{"compound": "LaNa2BiS4", "space_group": "P-1, no. 2", "method": "DFT-PBEsol", "cell volume per atom [Å³ per atom]": 24.1}
{"compound": "Mn2Co21B6", "space_group": "Fm-3m, no. 225", "method": "DFT-r2SCAN", "cell volume per atom [Å³ per atom]": 9.7}
{"compound": "C6H6N4O2", "space_group": "P-1, no. 2", "system": "+1.5% biaxial strain in the (001) plane", "method": "r2SCAN+D3(BJ)", "cell volume per atom [Å³ per atom]": 9.1, "experiment": "unstrained C6H6N4O2 (P-1): volume = 9.31 Å³/atom (153 K, diffraction)"}
{"compound": "ZnBr2", "space_group": "I-42d, no. 122", "method": "GAM", "cell volume per atom [Å³ per atom]": 33.1, "experiment": "ZnBr2 (I41/acd): volume = 29.42 Å³/atom (diffraction)"}
{"compound": "AuNiSn", "space_group": "P-62m", "system": "+0.8% biaxial strain in the (11-20) plane", "method": "DFT-r2SCAN", "cell volume per atom [Å³ per atom]": 16.9}
{"compound": "CS2", "space_group": "P4_2/mnm, no. 136", "system": "+1.5% biaxial strain in the (001) plane", "method": "PET-OMAD-S+D3(BJ) (machine-learned potential)", "remark": "doubtful: it relaxed to a cell whose proportions differ from the given one's by over 8%", "cell volume per atom [Å³ per atom]": 24.3}
{"compound": "Sc2O3", "space_group": "Pbca", "system": "+3.6% biaxial strain in the (100) plane", "method": "PET-OMAD-S (machine-learned potential)", "cell volume per atom [Å³ per atom]": 11.8, "experiment": "unstrained Sc2O3 (Ia-3): volume = 11.80 Å³/atom (diffraction)"}
{"compound": "GaAl7P2As6", "space_group": "Pm", "system": "+2% biaxial strain in the (100) plane", "method": "DFT-HSE06", "cell volume per atom [Å³ per atom]": 22.8}
{"compound": "InAlTe2", "space_group": "R-3m", "method": "DFT-r2SCAN", "cell volume per atom [Å³ per atom]": 28.8}
{"compound": "TaRhAl5", "space_group": "P4/mmm, no. 123", "method": "DFT-HSE06", "cell volume per atom [Å³ per atom]": 16.0}
{"compound": "Mn5Co3B8", "space_group": "Cm, no. 8", "method": "DFT-r2SCAN", "cell volume per atom [Å³ per atom]": 8.1}
{"compound": "Lu2WMo", "space_group": "P4mm, no. 99", "system": "-3% biaxial strain in the (100) plane", "method": "DFT-r2SCAN", "cell volume per atom [Å³ per atom]": 20.6}
{"compound": "Heusler FeCo2Ga", "system": "at 3 GPa", "method": "DFT-r2SCAN", "cell volume per atom [Å³ per atom]": 11.2, "experiment": "FeCo2Ga (Fm-3m) at ambient pressure: volume = 11.80 Å³/atom (diffraction)"}
{"compound": "Lu2Pd5PtSi", "space_group": "Cm, no. 8", "method": "DFT-r2SCAN", "cell volume per atom [Å³ per atom]": 17.1}
{"compound": "Zr2V2B3", "space_group": "C2/m, no. 12", "method": "MACE-MPA-0 (machine-learned potential)", "cell volume per atom [Å³ per atom]": 13.8}
{"compound": "Fe4CoNi3", "space_group": "P4mm, no. 99", "system": "+3% biaxial strain in the (100) plane", "method": "DFT-PBEsol", "cell volume per atom [Å³ per atom]": 11.2}
{"compound": "Rh2In2Sn", "space_group": "P-3m1, no. 164", "method": "DFT-HSE06", "cell volume per atom [Å³ per atom]": 19.0}
{"compound": "CaCrH6", "space_group": "R-3, no. 148", "method": "DFT (LDA)", "remark": "doubtful: it relaxed to a cell whose proportions differ from the given one's by over 8%", "cell volume per atom [Å³ per atom]": 7.2}
{"compound": "CsZnP", "space_group": "P-6m2, no. 187", "system": "-0.8% uniaxial strain along [1-100]", "method": "DFT-HSE06", "cell volume per atom [Å³ per atom]": 28.5}
{"compound": "BaGa2B2O7", "space_group": "Cmcm, no. 63", "method": "SevenNet-l3i5 (machine-learned potential)", "cell volume per atom [Å³ per atom]": 12.9, "experiment": "volume = 12.36 Å³/atom (diffraction)"}
{"compound": "Re2Ti2S3Te5", "space_group": "P3m1, no. 156", "method": "rVV10", "cell volume per atom [Å³ per atom]": 24.1}
{"compound": "Pb3Zn3S4Te2", "space_group": "P3m1, no. 156", "method": "DFT-HSE06", "cell volume per atom [Å³ per atom]": 29.2}
{"compound": "pavonite (AgBi3S5)", "system": "-1.5% biaxial strain in the (100) plane", "method": "PET-MAD-S 1.6 (machine-learned potential)", "cell volume per atom [Å³ per atom]": 24.9, "experiment": "unstrained AgBi3S5 (C2/m): volume = 24.46 Å³/atom (diffraction)"}
{"compound": "PbCdS2", "space_group": "R-3m, no. 166", "system": "at 1.5 GPa", "method": "DFT-r2SCAN", "cell volume per atom [Å³ per atom]": 22.9}